| compound | symmetry | system | method | mean atomic volume [Å^3/atom] | measured |
|---|---|---|---|---|---|
| rock-salt BaS | Fm-3m | -2% biaxial strain in the (001) plane | PET-OMAD-S (machine-learned potential) | 30.9 | unstrained BaS (Fm-3m): volume 32.58 Å³/atom (diffraction) |
| N$_4$NbTi$_3$ | P4/mmm | - | r2SCAN | 9.8 | - |
| Mg$_2$O$_3$Zn | I4/mmm | (001) plane strained biaxially by +0.75% | PET-OMat-S (machine-learned potential) | 9.9 | - |
| inverse perovskite OPbSr$_3$ | - | - | PBE | 28.3 | volume 27.32 Å³/atom (diffraction) |
| CdF$_6$Pd | R$\bar{3}$ | - | PET-OMAD-S (machine-learned potential) | 13.7 | volume 13.40 Å³/atom (diffraction) |
| CsO | Immm | +1.2% biaxial strain in the (001) plane | PET-MAD-S 1.6 (machine-learned potential) | 26.7 | unstrained CsO (Immm): volume 26.11 Å³/atom (diffraction) |
| c-BN | - | - | GFN1-xTB (tight binding) | 5.9 | volume 5.91 Å³/atom (diffraction) |
| alpha-NiS | - | - | PBEsol | 12.7 | volume 13.60 Å³/atom (diffraction) |
| chalcopyrite AgGaSe$_2$ | - | - | PET-OMAD-S (machine-learned potential) | 24.3 | volume 24.42 Å³/atom (diffraction) |
| B11 CuTi | - | (110) plane strained biaxially by -2.4% | r2SCAN | 13.6 | unstrained CuTi (P4/nmm): volume 14.22 Å³/atom (diffraction) |
| ClNa | - | pressurized to 4 GPa | PBEsol | 19.5 | ClNa (Fm-3m) at ambient pressure: volume 22.43 Å³/atom (diffraction) |
| B2 MgAg | Pm-3m | - | TPSS | 18.1 | volume 17.64 Å³/atom (diffraction) |